Calculated properties

TaMo6 (R-3m) | MACE-MPA-0 (machine-learned potential) | volume per atom: 16.0 Å^3/atom
Ga2AlPSb2 (P3m1), (10-10)-plane biaxial strain: -1% | PBEsol | volume per atom: 25.5 Å^3/atom
Ru2PtIn (I4/mmm) | PET-MAD-S 1.6 (machine-learned potential) | volume per atom: 15.3 Å^3/atom
SrBiS2Cl (C2/m) | PET-MAD-S 1.6 (machine-learned potential) | volume per atom: 29.5 Å^3/atom
YZr2Rh (P4mm) | SCAN | volume per atom: 22.2 Å^3/atom
Au2GeS3 (Cmc21) | r2SCAN | volume per atom: 24.8 Å^3/atom
Mo6CuAg (Pm-3) | HSE06 | volume per atom: 15.0 Å^3/atom
ordered FrNaTe0.75Se0.25 (I4mm), uniaxial [110] strain of +3% | PET-MAD-S 1.6 (machine-learned potential) | volume per atom: 40.2 Å^3/atom
rocksalt sodium fluoride (Fm-3m), (111)-plane biaxial strain: +1.5% | LDA | volume per atom: 11.7 Å^3/atom; vs lab value: unstrained NaF (Fm-3m): volume = 12.49 Å³/atom (341 K, diffraction)
Ba2GaO4 (I4/mmm) | HSEsol | volume per atom: 14.7 Å^3/atom
chalcopyrite AgAlS2 (I-42d) | r2SCAN | volume per atom: 21.2 Å^3/atom; vs lab value: volume = 20.80 Å³/atom (diffraction)
V3Te (Pm-3m) | LDA | volume per atom: 14.3 Å^3/atom